## Rb2InBiBr6 [R3]
PET-MAD-S 1.6 (machine-learned potential) results
modulus of rigidity (Hill average): 5.66 GPa
E_Hill: 14.97 GPa
C11: 23.10 GPa
C12: 13.18 GPa
C13: 10.43 GPa
C33: 15.84 GPa

## ordered Mg2PdGa0.5Al0.5 [P-6m2]
DFT-PBEsol results
density of states within about 0.2 eV of the Fermi energy: 0.313 states/eV per atom
modulus of rigidity (Hill average): 43.36 GPa
E_Hill: 110.4 GPa
C11: 155.2 GPa
C12: 77.40 GPa
C13: 41.93 GPa

## orthorhombic perovskite YInO3, +0.75% [001]/[010] shear strain
SG4 results
orientationally averaged electronic relative permittivity εr,∞: 4.626
orientationally averaged refractive index in the long-wavelength limit: 2.151

## PdCu2 [Fd-3m]
PET-OMat-S (machine-learned potential) results
atomic volume: 13 Å3/atom

## VCu5 [Cmmm]
DFT-PBEsol results
remark: not the ground state
polycrystalline longitudinal elastic wave velocity vl: 5.218 km s⁻¹
transverse sound velocity vt of the polycrystalline aggregate: 2.531 km s⁻¹
Debye temperature (elastic): 371.6 K

## SnSb2As [Pmm2]
DFT-r2SCAN results
calculated energy band gap: 0.0 eV

## LaPd2Au4 [I4/mmm]
r2SCAN+SOC results
density of states within about 0.2 eV of the Fermi energy: 0.384 states/eV per atom

## KAlGe [P-6m2]
DFT-HSE06 results
remark: doubtful: it includes the strain energy of another functional's geometry
formation enthalpy: -0.2 eV per atom

## Nb2Pd3 [Immm], -3% uniaxial strain along [010]
MACE-MPA-0 (machine-learned potential) results
remark: without LO-TO splitting
highest optical phonon frequency at Γ: 184 cm⁻¹

## CaCu2GaGe [I4mm]
PET-OMat-S (machine-learned potential) results
modulus of rigidity (Hill average): 24.41 GPa
E_Hill: 65.83 GPa
C11: 124.5 GPa
C12: 24.09 GPa
C13: 62.27 GPa
C33: 109.8 GPa

## Mg3MoP4 [Pmn21], uniaxial strain ∥ [100]: +1%, transverse dimensions constant
DFT-PBEsol results
strain energy: 0.560 meV per atom
tension-positive uniaxial stress: 0.767 GPa

## LaBiO4 [C2/c]
DFT-HSE06 results
volumetric mass density: 7.749 g/cc
average nearest-neighbor distance ⟨dNN⟩: 2.097 Å
unit-cell parameter a: 7.420 Å
unit-cell edge length b: 11.59 Å
c lattice constant: 5.305 Å
conventional unit-cell parameter β: 129.3 °

## PbHg2ZnS4 [Pmm2]
DFT-PBEsol results
highest zone-center phonon frequency of the computed cell: 310.0 cm⁻¹

## Ni2Bi [Fd-3m]
SevenNet-0 (machine-learned potential) results
polycrystalline longitudinal elastic wave velocity vl: 3.132 km s⁻¹
transverse sound velocity vt of the polycrystalline aggregate: 0.683 km s⁻¹
Debye temperature (elastic): 92.66 K

## Cu2S [C2/m]
vdW-DF-C09 results
remark: doubtful: it relaxed to a cell whose proportions differ from the given one's by over 8%
atomic volume: 14 Å3/atom
experiment: Cu2S (P43212): volume 15.02 Å³/atom (diffraction)

## HfSnSSe3 [P3m1]
r2SCAN+D3(BJ) results
atomic volume: 25 Å3/atom